We ran DFT-PBE on Ru₃GdB₂ [P6/mmm, hexagonal] and found that its max. atomic moment is 6.97 Bohr magnetons, its magnetic polarization J is 0.99 T, its abs((N_↑ − N_↓)/(N_↑ + N_↓)) at E_F is 1 % and its E(lowest non-FM order) − E(FM) is 7 meV per magnetic atom.
When CsTl2SbTe4 [I-42m] is calculated with r²SCAN+rVV10, the ρ_calc is 6.37 g/cm³ and the cohesive energy E_c is 2.70 eV atom⁻¹.
When CsClO4 [P4/nmm] is calculated with DFT-r2SCAN, the cell volume per atom is 18.5 Å^3/atom. Measurements on CsClO4 (F-43m) find a volume of 21.01 Å³/atom (diffraction).
We ran r²SCAN+rVV10 on Cs2AuSbCl6 [Fm-3m] and found that its shear modulus G is 4.7 GPa and its Young's modulus E is 13.6 GPa.
When Th2N2Po [I4/mmm] is calculated with DFT-HSE06, the calculated E_gap is 1.97 eV.
When BeLiKF₄ [P6₃, hexagonal] is calculated with GW (G₀W₀@r²SCAN), the calculated E_gap is 12.17 eV.
We ran r²SCAN+rVV10 on SnCdRhLi₂ [R3m, rhombohedral] and found that its cell volume per atom is 16.5 Å^3/atom.
When Ac₂Ge₂F [Cmcm, orthorhombic] is calculated with DFT-r2SCAN, the ρ_calc is 7.99 g/cm³, the cohesive energy E_c is 4.87 eV atom⁻¹ and the density of states at the Fermi energy is 0.253 per eV per atom.
When BaO [P-6m2] is calculated with DFT-r2SCAN, the shear modulus G is 20 GPa and the Young's modulus E is 56 GPa. Measurements on BaO (rock salt, Fm-3m) find a shear modulus of 35.37 GPa (298 K, adiabatic, Hill average of single-crystal constants, ultrasonic pulse).
When MgPt [P4/mmm] (no spin) is calculated with DFT-r2SCAN, the formation energy per atom is -0.91 eV atom⁻¹. In experiments on MgPt (P213), the formation enthalpy is -157 kJ/mol, or -0.816 eV per atom (give or take 0.022, at 298 K, by solution calorimetry).
We ran DFT-PBE on Cu₂Cs₁₀Te₂Se₅ [P3̄m1, trigonal] and found that its net spin moment is 0.00 μB per atom.
We ran DFT-r2SCAN on CrCuLaSrO₅ [C2/m, monoclinic] and found that its cell volume per atom is 12.7 Å^3/atom.
We ran r²SCAN with spin-orbit coupling in second variation on RhFeCa₃O₆ [R3̄c, rhombohedral] and found that its orbital contribution μ_L to the moment of the most magnetic atom in r²SCAN is 0.015 Bohr magnetons.
When RbTlNi4S4 [P4/mmm] is calculated with r²SCAN+rVV10, the ρ_calc is 5.94 g/cm³, the formation energy ΔE_cp relative to the most competing phases is 56 meV/atom, the cohesive energy E_c is 4.08 eV atom⁻¹ and the density of states at the Fermi energy is 0.54 per eV per atom.
When BaSeS [P4/mbm, tetragonal] is calculated with DFT-r2SCAN, the calculated E_gap is 1.24 eV.
We ran DFT-r2SCAN on CuCo₂V [Fm3̄m, cubic] and found that its formation energy per atom is -0.02 eV atom⁻¹.
When NiF₃ [P6/mmm, hexagonal] is calculated with r²SCAN+U, the ρ_calc is 3.52 g/cm³ and the density of states at the Fermi energy is 0.19 per eV per atom.
We ran r²SCAN+rVV10 on SnRbBr₃ [Pnma, orthorhombic] (remark: the crystal is unstable) and found that its energy change ΔE on giving off solid Br is 1.27 eV atom⁻¹.
We ran DFT-r2SCAN on D8m W₅Si₃ and found that its Fermi-level density of states normalized to its average on the fuller side is 0.72 and its avg. density of states g(E) (fuller side) is 0.64 per eV per atom.
When FeLaBa₂S₅ [Fmmm, orthorhombic] is calculated with DFT-r2SCAN, the cell volume per atom is 25.5 Å^3/atom.
We ran DFT-r2SCAN on CrCuK₂F₆ [Fm3̄m, cubic] and found that its max. atomic moment is 2.49 Bohr magnetons, its magnetic polarization J is 0.00 T and its E(lowest non-FM order) − E(FM) is -1 meV per magnetic atom.
We ran DFT-PBE on Ir₅WBaB₂ [P4/mmm, tetragonal] and found that its net spin moment is 0.00 μB per atom.
We ran r²SCAN+rVV10 on FeLi₂I₄ [P4̄2m, tetragonal] and found that its max. atomic moment is 3.47 Bohr magnetons, its magnetic polarization J is 0.00 T and its E(lowest non-FM order) − E(FM) is -3 meV per magnetic atom.
When MnCrO3(OH) [Pm] is calculated with DFT-r2SCAN, the ρ_calc is 4.87 g/cm³, the formation energy ΔE_cp relative to the most competing phases is 12 meV/atom and the cohesive energy E_c is 4.87 eV atom⁻¹.
When Bi2O2S [C2/m] is calculated with r²SCAN+rVV10, the cell volume per atom is 17.5 Å^3/atom.
We ran r²SCAN0 on CsSiBO₄ [Pnma, orthorhombic] and found that its calculated E_gap is 8.08 eV.
We ran DFT-r2SCAN on WAlBa₂O₆ [Fm3̄m, cubic] and found that its net spin moment is 0.10 μB per atom.
When Gd3FeO6 [Cmc21] is calculated with r²SCAN+U (remark: the magnetic order is undecided), the max. atomic moment is 6.86 Bohr magnetons, the magnetic polarization J is 0.17 T and the E(lowest non-FM order) − E(FM) is -13 meV per magnetic atom.
We ran DFT-r2SCAN on MgPm₂O₄ [Pbam, orthorhombic] and found that its ρ_calc is 6.69 g/cm³ and its formation energy ΔE_cp relative to the most competing phases is 144 meV/atom.
We ran DFT-HSE06 on BiLaF₈ [Cccm, orthorhombic] and found that its calculated E_gap is 4.13 eV.
When WNbKO₆ [Pmn2₁, orthorhombic] is calculated with DFT-PBEsol, the ρ_calc is 5.68 g/cm³.
We ran DD-r²SCANH with spin-orbit coupling on double perovskite TaInSr₂O₆ and found that its smallest vertical gap relative to the band gap E_g, both from DD-r2SCANH is 0.14 eV.